Simulation summary

Crystal; Space group; Theory; Result; observed
HfTa2Co9; R-3m; r²SCAN; net magnetic moment 1.10 μB/atom; -
ZrPd12Bi3; P4/mmm; r²SCAN; "electrons per atom (filled shells, Zr 4d) 2.7; band centre from the Fermi level (filled shells, Zr 4d) -3.42 eV; electrons per atom (filled shells, Pd 4d) 9.3; band centre from the Fermi level (filled shells, Pd 4d) -3.04 eV; electrons per atom (filled shells, Bi 6s) 1.7; band centre from the Fermi level (filled shells, Bi 6s) -11.52 eV"; -
BaCO3; C2/m; r²SCAN; volume 15.7 Å³/atom; BaCO3 (Pnma): volume = 15.23 Å³/atom (298 K, diffraction)
Tl2InVF6; P-1; r²SCAN+U; "mean Bader basin volume (Tl) 29.0 Å³; mean Bader basin volume (In) 25.5 Å³; mean Bader basin volume (V) 7.8 Å³; mean Bader basin volume (F) 14.6 Å³"; -
Pt3Au5; P2/m; r²SCAN; resistivity times mean free path along worst axis 12.4 ×10⁻¹⁶ Ω m²; -
BaPt2Ga; P6_3/mmc; r²SCAN; "electrons per atom (filled shells, Ga 4p) 2.4; band centre from the Fermi level (filled shells, Ga 4p) -3.40 eV"; -
LaNiRhSnAs; P4/nmm; r²SCAN; "field gradient Vzz (As) -8.98 ×10²¹ V/m²; field gradient's asymmetry (As) 0.00; quadrupole coupling size (As) 67.5 MHz; highest NQR line (As) 33.8 MHz"; -
Sn4Se3S; Pm; r²SCAN+rVV10 shifted to the HSE06 gap; "refractive index at long wavelengths 3.76; electronic permittivity 14.2; refractive index at 589 nm 5.25; birefringence at long wavelengths 0.188; birefringence at 589 nm 0.777; onset of direct absorption at 1 per μm 1.44 eV"; -
Fe3Pd6Pt; P2_1/m; r²SCAN; "nearest neighbours (Fe–Pd) 2.57 Å; nearest neighbours (Pd–Pd) 2.68 Å; nearest neighbours (Pd–Pt) 2.71 Å"; -
C10H14B2CdCl4N2O4; P-1; r²SCAN+rVV10; nearest neighbours (Cd–Cl) 2.57 Å; -
TaNbFe; Ima2; r²SCAN; volume 15.8 Å³/atom; -
VWB2; Amm2; r²SCAN; "electrons per atom (filled shells, V 3d) 3.9; band centre from the Fermi level (filled shells, V 3d) -2.91 eV; electrons per atom (filled shells, W 5d) 4.9; band centre from the Fermi level (filled shells, W 5d) -4.09 eV; electrons per atom (filled shells, B 2p) 2.6; band centre from the Fermi level (filled shells, B 2p) -5.50 eV"; -
YScCu2Sn2; P3m1; r²SCAN; formation energy -0.63 eV/atom; -
BaY(BO3)2; C2/c; HSE06; calculated gap of one spin 7.23 eV; -
Hf3ZrC4; Pm-3m; r²SCAN; "mean Bader basin volume (Hf) 11.2 Å³; mean Bader basin volume (Zr) 11.2 Å³; mean Bader basin volume (C) 14.1 Å³"; -
MnTiSe3; P2_1/m; r²SCAN+rVV10; "shear modulus 21.3 GPa; Young's modulus 53.9 GPa; Poisson ratio 0.26; density 5.18 g/cm³; hydrostatic bulk modulus 35.0 GPa; universal anisotropy index 1.3"; -